Simulation summary

When MnGe (space group P213) (at 5 GPa) is calculated with CHGNet 0.3.0 (machine-learned potential), the volume is 12.7 Å³ per atom.
When HfVGa (space group P4/nmm) is calculated with HSE06, the volume is 16.8 Å³ per atom.
When ordered BeTe₀.₅S₀.₅ (space group P2/m) is calculated with rVV10, the volume is 19.8 Å³ per atom.
We ran EAM (force field) on TaAu₅ (space group C2/m) (at p = 3 GPa) (remark: doubtful: it relaxed to a cell whose proportions differ from the given one's by over 8%) and found that its volume is 17.1 Å³ per atom.
When LaW₂Al₄ (space group I4/mmm) is calculated with WC, the volume is 17.8 Å³ per atom.
We ran optPBE-vdW on In₂CrN₃ (space group C2/m) and found that its volume is 11.9 Å³ per atom.
When Cs₂ZnSi (space group Cmcm) is calculated with HISS, the volume is 38.4 Å³ per atom.
We ran SevenNet-0+D3(BJ) (machine-learned potential) on La₃Au₃BiSbPH₃ (space group R3) and found that its volume is 19.6 Å³ per atom.
When MoTaN (space group P4/nmm) is calculated with HSE06, the volume is 12.5 Å³ per atom. In the lab, MoTaN (P4/nmm) shows a volume of 12.34 Å³/atom (diffraction).
We ran LDA on Ca2AgCuP2 (space group P-6m2) and found that its volume is 18.6 Å³ per atom.
When LiSnBr₃ (space group P2₁/m) is calculated with PBEsol, the volume is 31.0 Å³ per atom.
We ran PBEsol on YNbN₂ (space group P6₃/mmc) and found that its volume is 11.9 Å³ per atom.
We ran rVV10 on MoW3Se8 (space group P-6m2) and found that its volume is 23.0 Å³ per atom.
When Y₂Si₂O₇ (space group Fd3̄m) is calculated with r²SCAN+rVV10, the volume is 10.0 Å³ per atom. Measurements on Y2Si2O7 (C2/m) find a volume of 12.91 Å³/atom (100 K, diffraction).
When TiSnPtSe6 (space group Cm) is calculated with HSE06+D3(BJ), the volume is 21.6 Å³ per atom.
We ran LDA on Ba₂ZnSi (space group R3m) and found that its volume is 32.9 Å³ per atom.